First-principles data

ordered In₀.₇₅Ga₀.₂₅Te₀.₅Se₀.₅ (No. 8) by LDA -> compression modulus 27 GPa
tetradymite-type Sb2SeTe2 (R-3m), Ti substituting for Sb, 3.85% Ti by PBE+D3(BJ) (remark: doubtful: the moment doesn't fit the electron count, so bands are partly filled on this k-mesh) -> net magnetic moment of the simulation cell (spin only) 0.750 Bohr magnetons, maximum atom-resolved spin moment 0.550 Bohr magnetons
AlBNP (No. 8) by PET-MAD-S 1.6 (machine-learned potential) -> cell volume per atom 11.9 Å³/atom
LiGaAsI (No. 160) by r²SCAN -> electron band mass 0.09 m0
HfTiV2O8 (Immm), N substituting for O (next to 1 Ti and 2 V), 12.5% N by LDA -> N(E) within ~0.4 eV of E_F 0.293 states/eV per atom, spin polarization near the Fermi level 65.28 %, net magnetic moment of the simulation cell (spin only) 0.968 Bohr magnetons, maximum atom-resolved spin moment 0.689 Bohr magnetons
NbW2 (Cmmm), (010) surface, 4.5 Å film by GGA-PBE -> γ_surf 2.83 J/m2
rutile-type silica(100) surface, 10.5 Å thick by LAK (remark: doubtful: it includes the strain energy of another functional's geometry) -> γ_surf 1.31 J/m2; vs experimental value: SiO2 (amorphous): mean surface energy = 0.27 J/m² (surface enthalpy)
Lu2Si4TaNbO16 (P-4m2) by r²SCAN -> hole effective mass (harmonic mean over directions) 2.463 m0
Si₂CGe (No. 156), neutral H at an interstitial site (Hᵢ), 32-atom simulation cell, with respect to the elemental phases by GGA-PBEsol -> formation enthalpy 0.29 eV
BN (F-43m), (110) surface, 11.5 Å film by r2SCAN+rVV10 -> ionization potential (IP) 6.93 eV
Mo2Se3Te (Pmc21), sheet, 1 layer by GGA-PBE -> calculated E_g (direct) 1.376 eV; vs experimental value: Mo2Se3Te (alloy, P63/mmc): optical gap = 1.42 eV (1 layer, photoluminescence peak)
VMoN₂ (No. 164) by r²SCAN (remark: doubtful: it includes the strain energy of another functional's geometry) -> formation energy from the elements -0.90 eV/atom
Li₂NbBiO₆(112̄0) surface (No. 148), 5.3 Å thick by PBE0@PBE -> E_vac − E_CBM 5.18 eV
Ti₄Ni₄PtGeSi₂ (No. 6) by GGA-PBE (remark: doubtful: the average over energy may be far from the value at the Fermi level itself, and can even change the other way) -> N(E) within ~0.4 eV of E_F 0.722 states/eV per atom
3C-silicon carbide, neutral H at an interstitial site (Hᵢ), 54-atom supercell, C-rich conditions by GGA-PBE (remark: doubtful: it includes the strain energy of another functional's geometry) -> formation enthalpy 2.87 eV
ZrGe2Si3N8 (Pm) by r²SCAN -> electron band mass 0.55 m0
ZrSn₃S₈ (No. 10) by r2SCAN+D3(BJ) -> hole effective mass (harmonic mean over directions) 0.642 m0
Hf3C2N (Immm) by PET-OMat-S (machine-learned potential) -> formation energy from the elements -1.34 eV/atom
LiAgCl₂(112̄0) surface (No. 166), 7.4 Å thick by GGA-PBEsol -> γ_surf 0.30 J/m2
CoPdGe₂(001) surface (No. 4), 4.9 Å thick by MACE-MPA-0 (machine-learned potential) -> γ_surf 0.82 J/m2
A15 Mo₃Ir by r²SCAN -> lattice constant a 4.974 Å; vs experimental value: a = 4.97 Å (experimental value quoted from ICSD 600761)
delta-dinickel silicide(100) surface, 10.0 Å thick by r²SCAN -> N(E) within ~0.2 eV of E_F 0.459 states/eV per atom
YSc₃AlN₅ (No. 8), neutral Sc vacancy (V_Sc) (site 1 of 3), 50-atom simulation cell, with respect to the elemental phases by GGA-PBEsol (remark: doubtful) -> formation enthalpy 9.08 eV
Zr₂NbMoN₄ (No. 25), Pb-on-Nb substitution (Pb_Nb), sublattice concentration 1/4 by r2SCAN+rVV10 -> substitution energy E_sub 4.33 eV